Simulation summary

MACE-MPA-0+D3(BJ) (machine-learned potential) gives As5Ga6P (space group Cm, No. 8) (-0.75% (001) biaxial strain) an average volume per atom of 22.1 Å³ per atom.
PET-OMAD-S (machine-learned potential) predicts that C3Hf2NTi2 (space group R-3m, No. 166) (uniaxial strain ε = -1.5% along [0001]) has an average volume per atom of 10.8 Å³ per atom.
PET-OMat-S+D3(BJ) (machine-learned potential) gives Rb2NiF6 (space group Fm-3m) an average volume per atom of 16.8 Å³ per atom. In the lab, it shows a volume of 16.83 Å³/atom (diffraction).
PET-OMat-S (machine-learned potential) gives Na2CuF4 (space group P21/c) (+1.5% biaxial strain in the (100) plane) an average volume per atom of 13.1 Å³ per atom. Measurements on unstrained Na2CuF4 (P21/c) find a volume of 12.26 Å³/atom (diffraction).
rSCAN predicts that NaCl-type cupric oxide has an average volume per atom of 9.3 Å³ per atom. In experiments on CuO (C2/c), the volume is 10.13 Å³/atom (diffraction).
MACE-MPA-0 (machine-learned potential) predicts that CdTi (space group P4/nmm, No. 129) has an average volume per atom of 19.2 Å³ per atom. Measurements on it find a volume of 18.88 Å³/atom (diffraction).
DFT (PBEsol) gives LuO7ScSi2 (space group C2, No. 5) an average volume per atom of 11.9 Å³ per atom.
DFT (PBEsol) predicts that NbSi4Ti (space group Amm2, No. 38) has an average volume per atom of 14.3 Å³ per atom.
DFT (PBE) gives Al4PrY (space group F-43m, No. 216) an average volume per atom of 20.9 Å³ per atom.
DFT (LDA) predicts that BaBiLi (space group P-6m2, No. 187) has an average volume per atom of 31.4 Å³ per atom.
BLYP gives AgCoO2 (space group P63mc) an average volume per atom of 11.5 Å³ per atom.
vdW-DF-C09 gives ordered Sn0.5Ge0.5N (space group Ima2, No. 46) (-0.75% (001) biaxial strain) an average volume per atom of 14.0 Å³ per atom.
DFT (LDA) predicts that CMoNRu (space group P6_3mc, No. 186) has an average volume per atom of 9.9 Å³ per atom.
DFT (PBE) gives AlBAsSb (space group R3m) an average volume per atom of 21.6 Å³ per atom.
PBE+D3(BJ) predicts that vulcanite CuTe (space group Pmmn) has an average volume per atom of 21.3 Å³ per atom. Experimentally, CuTe (Pmmn) has a volume of 21.37 Å³/atom (diffraction).
r2SCAN+D3(BJ)-ATM predicts that HgO (mercury(II) oxide) (space group P3_221, No. 154) (uniaxial strain ε = -0.75% along [1-100]) has an average volume per atom of 16.4 Å³ per atom. When unstrained HgO (Imm2) is measured, the volume is 16.13 Å³/atom (diffraction).